c-hafnium oxide by LAK -> cell volume per atom 10.9 A^3/atom; vs measured: volume 11.15 Å³/atom (diffraction)
tetragonal Mn₃Ag₂Cu₅ (space group P4/mmm, #123), (001) in-plane biaxial strain of -0.8% by MACE-MPA-0 (machine-learned potential) -> cell volume per atom 14.0 A^3/atom
tetragonal BaTaNO₂ (space group P4/mmm, #123) by DFT-PBEsol -> cell volume per atom 13.6 A^3/atom
hexagonal NbPBr (space group P-6m2, #187), (0001) in-plane biaxial strain of -1% by PBE+D3(BJ) -> cell volume per atom 19.4 A^3/atom
monoclinic ReWS₄ (space group Pm, #6), [100] axis strained uniaxially by +3% by PBE+D3(BJ) -> cell volume per atom 17.4 A^3/atom
trigonal Ti₆O (space group P-31m, #162) by WC -> cell volume per atom 14.9 A^3/atom; vs measured: volume 15.43 Å³/atom (diffraction)
calcite-type gallium borate, (0001) in-plane biaxial strain of +1% by DFT-PBEsol -> cell volume per atom 8.7 A^3/atom; vs measured: unstrained GaBO3 (R-3c): volume 8.53 Å³/atom (100 K, diffraction)
trigonal ordered Ga₀.₁₂₅Al₀.₈₇₅N (space group P3m1, #156), at 3 GPa by PET-OMat-S+D3(BJ) (machine-learned potential) -> cell volume per atom 10.4 A^3/atom
Mg3ZnO4 (space group Cmmm) by DFT-PBE -> cell volume per atom 9.9 A^3/atom
InAl2N3 (space group Cm) by DFT-PBE -> cell volume per atom 12.3 A^3/atom
tetragonal TaVSe₅ (space group I4mm, #107) by DFT-PBE -> cell volume per atom 38.1 A^3/atom
α-germanium telluride (space group R3m, #160), (0001) in-plane biaxial strain of +0.8% by DFT-PBE -> cell volume per atom 28.1 A^3/atom; vs measured: unstrained GeTe (Fm-3m): volume 27.16 Å³/atom (diffraction)
cubic ordered Cd₀.₅Zn₀.₅Al₂O₄ (space group F-43m, #216) by RPBE -> cell volume per atom 10.6 A^3/atom
CaCdO2 (space group P4/mmm) by DFT-PBEsol -> cell volume per atom 13.3 A^3/atom
cubic ordered Cs₀.₅K₀.₅ (space group Pm-3m, #221) by PET-OMat-S (machine-learned potential) -> cell volume per atom 92.1 A^3/atom
hexagonal BaAgBi (space group P6₃/mmc, #194), at 1.5 GPa by DFT (r2SCAN) -> cell volume per atom 32.2 A^3/atom; vs measured: BaAgBi (P63/mmc) at ambient pressure: volume 32.39 Å³/atom (diffraction)
CrWN2 (space group P-6m2) by DFT-PBEsol -> cell volume per atom 9.1 A^3/atom
magnesite (MgCO3) (space group R-3c) by DFT-PBEsol -> cell volume per atom 9.4 A^3/atom; vs measured: volume 9.31 Å³/atom (297 K, diffraction)
SnSi3Ge4 (space group Amm2), +1.2% uniaxial strain along [010] by GFN1-xTB (tight binding) -> cell volume per atom 24.2 A^3/atom
fluorite zirconia by r²SCAN+rVV10 -> cell volume per atom 10.9 A^3/atom; vs measured: volume 11.34 Å³/atom (diffraction)
monoclinic Mn₇Rh₂AgO₁₂ (space group C2, #5) by PBE+U -> cell volume per atom 12.0 A^3/atom
cubic cesium tin bromide (space group Pm-3m, #221), (001) in-plane biaxial strain of +0.8% by DFT-PBEsol -> cell volume per atom 39.2 A^3/atom
cubic dysprosium dialuminide (space group Fd-3m, #227) by DFT-PBE (remark: not the ground state) -> cell volume per atom 20.5 A^3/atom
tetragonal RuCoSnAl (space group P4mm, #99) by DFT-PBE -> cell volume per atom 14.4 A^3/atom